{"compound": "Pt3Au6Zn2Hg", "space_group": "Cmm2", "method": "BEEF-vdW", "cell volume per atom [Å^3/atom]": 18}
{"compound": "NaYS2", "space_group": "I41/amd", "method": "optB88-vdW", "cell volume per atom [Å^3/atom]": 22, "expt.": "NaYS2 (R-3m): volume 22.49 Å³/atom (302 K, diffraction)"}
{"compound": "RbCa4P2As", "space_group": "P4/mmm", "method": "AM05", "cell volume per atom [Å^3/atom]": 34}
{"compound": "GeSi5C2", "space_group": "Pmm2", "system": "+1.2% uniaxial strain along [100]", "method": "HISS", "cell volume per atom [Å^3/atom]": 15}
{"compound": "BS (boron monosulfide)", "space_group": "R3m", "method": "r2SCAN+rVV10", "cell volume per atom [Å^3/atom]": 14}
{"compound": "Cu3Pt", "space_group": "Pm-3m", "method": "EAM (force field)", "cell volume per atom [Å^3/atom]": 12}
{"compound": "BaCa2Bi2", "space_group": "P-3m1", "method": "PET-OMAD-S (machine-learned potential)", "cell volume per atom [Å^3/atom]": 39}
{"compound": "Al2PAs", "space_group": "P3m1", "method": "DFT (r2SCAN)", "cell volume per atom [Å^3/atom]": 22}
{"compound": "Zr2Al", "space_group": "I4/mcm", "method": "hybrid DFT (HSE06)", "cell volume per atom [Å^3/atom]": 21}
{"compound": "CaZn4Te5", "space_group": "I-4m2", "method": "DFT-PBEsol", "cell volume per atom [Å^3/atom]": 30}
{"compound": "MgZrZn", "space_group": "P4/nmm", "method": "DFT (r2SCAN)", "cell volume per atom [Å^3/atom]": 20}
{"compound": "YRh3Sn2", "space_group": "P6mm", "method": "hybrid DFT (HSE06)", "cell volume per atom [Å^3/atom]": 19}